Computed values

[LDA] CGeSi3Sn5 in Cm, No. 8, -3% biaxial strain in the (001) plane: cell volume per atom = 23 Å^3/atom
[PBEsol] C3Cr2Ta2 in C2/m, No. 12: cell volume per atom = 11 Å^3/atom
[SevenNet-l3i5 (machine-learned potential)] CaRhSi5 in P4/mmm: cell volume per atom = 17 Å^3/atom
[r²SCAN] Li3AgGe2O6 in P21: cell volume per atom = 12 Å^3/atom
[r²SCAN] ordered Cs0.5Rb0.5Te in Pmc2_1, No. 26: cell volume per atom = 43 Å^3/atom
[MACE-MPA-0 (machine-learned potential)] AgCa2P2Pd in P-6m2, No. 187: cell volume per atom = 21 Å^3/atom
[PBEsol] ZrTiN in Cmmm: cell volume per atom = 14 Å^3/atom
[HSE06] NbVW in P-3m1, No. 164: cell volume per atom = 16 Å^3/atom
[r²SCAN] As3IO4 in P4/mmm, No. 123: cell volume per atom = 15 Å^3/atom
[r²SCAN] AuBaGa2In in Imm2, No. 44: cell volume per atom = 24 Å^3/atom
[PBEsol] CuInNi2 in P4/mmm, No. 123: cell volume per atom = 13 Å^3/atom
[LDA] A15 AuZr3 in Pm-3n, No. 223: cell volume per atom = 20 Å^3/atom; vs measured: volume 20.64 Å³/atom (diffraction)
[PBEsol] Ir2In2B in Immm, at 1.5 GPa: cell volume per atom = 16 Å^3/atom
[PBEsol] ordered Cd0.6Hg0.4Se0.4Te0.6 in R3m, No. 160: cell volume per atom = 32 Å^3/atom
[vdW-DF-cx] Ga3AlAs2Sb2 in Cmm2: cell volume per atom = 26 Å^3/atom
[SevenNet-l3i5 (machine-learned potential)] RuCoGa2 in C2/m: cell volume per atom = 13 Å^3/atom
[rSCAN] BrCl2Na in P6_3/mmc, No. 194: cell volume per atom = 30 Å^3/atom
[rev-vdW-DF2] Hf3Te2 in I4/mmm, No. 139: cell volume per atom = 25 Å^3/atom
[r²SCAN] HgPb4S2Se3 in R3m, No. 160: cell volume per atom = 35 Å^3/atom
[r²SCAN] ordered In2SnTe0.5S0.5 in I-4, No. 82: cell volume per atom = 34 Å^3/atom
[r²SCAN] MgTe in F-43m, No. 216, +2.4% biaxial strain in the (001) plane: cell volume per atom = 34 Å^3/atom; vs measured: unstrained MgTe (P63mc): volume 32.42 Å³/atom (diffraction)
[CAM-B3LYP] tetragonal scheelite BiO4V in I4_1/a, No. 88: cell volume per atom = 13 Å^3/atom; vs measured: BiO4V (Pbcn): volume 13.46 Å³/atom (diffraction)
[PET-MAD-S 1.6 (machine-learned potential)] Al5AsSb4 in Imm2: cell volume per atom = 28 Å^3/atom
[r²SCAN] Ga2Te2S in Cc: cell volume per atom = 30 Å^3/atom
[rVV10] CaBi2S4 in R-3m: cell volume per atom = 26 Å^3/atom
[r²SCAN+D3(BJ)] ordered Cd0.25Zn0.75Se0.5Te0.5 in R3m, No. 160, +2.25% uniaxial strain along [11-20]: cell volume per atom = 27 Å^3/atom
[r²SCAN] CaSn2Se2S in Amm2: cell volume per atom = 26 Å^3/atom
[r²SCAN] CsRbK2Au2Sb2 in Pm, -0.5% biaxial strain in the (001) plane: cell volume per atom = 37 Å^3/atom
[PBEsol] Co2Cu2Al in I4/mmm: cell volume per atom = 11 Å^3/atom
[OFR2] C4NbTi2W in P4mm, No. 99: cell volume per atom = 10 Å^3/atom
[r²SCAN] AgAl2CaGa in I4mm, No. 107: cell volume per atom = 20 Å^3/atom
[r²SCAN+SOC] As3SbSe2Y6 in C2, No. 5: cell volume per atom = 25 Å^3/atom